First-principles data

Formula & Space group & Theory & Result & expt. \\
\hline
Mg2IrSi2 & C2/m & DFT-r2SCAN & volume 17 Å³/atom & - \\
CaLa2Cu2O6 & I4/mmm & DFT-r2SCAN & volume 13 Å³/atom & - \\
Rb2CeThS4 & P2/m & r2SCAN+rVV10 & electrons per atom (filled shells, Th 5f) 0.5; band centre from the Fermi level (filled shells, Th 5f) -3.71 eV; electrons per atom (filled shells, S 3p) 4.8; band centre from the Fermi level (filled shells, S 3p) -4.24 eV & - \\
SrMg6Cu6 & Immm & DFT-r2SCAN & width of hyperbolic range 0.00 eV; mean interband ε2 from 800 to 2500 nm 51 & - \\
Ca4Au5In & P4/mmm & DFT-r2SCAN & states at Fermi level with spin-orbit coupling 0.46 per eV per atom & - \\
Y5AsSe4 & Immm & DFT-HSE06 & calculated band gap 0.0 eV & - \\
PbNi(SeO4)2 & R-3 & r2SCAN+U & energy above hull 37 meV/atom; density 5.96 g/cm³; formation energy with spin-orbit coupling -0.994 eV/atom & - \\
Ca4Zn3Ga5 & Pm & DFT-r2SCAN & volume 21 Å³/atom & - \\
C49 HfSi2 & Cmcm & DFT-r2SCAN & field gradient Vzz (Hf) 1.46 ×10²¹ V/m²; field gradient's asymmetry (Hf) 0.54; quadrupole coupling size (Hf) 119 MHz; highest NQR line (Hf) 24.8 MHz & - \\
C26H6F10N2 & P-1 & r2SCAN+rVV10 & volume 11 Å³/atom & volume 11.74 Å³/atom (100 K, diffraction) \\
GeIrS3 & P21/m & r2SCAN+rVV10 & shear modulus 28.2 GPa; Young's modulus 71.4 GPa; Poisson ratio 0.27; density 6.40 g/cm³; hydrostatic bulk modulus 41.4 GPa; universal anisotropy index 4.5 & - \\
C15H15BrN4 & P21/m & DFT-r2SCAN & r2SCAN gap without the coupling 2.99 eV & - \\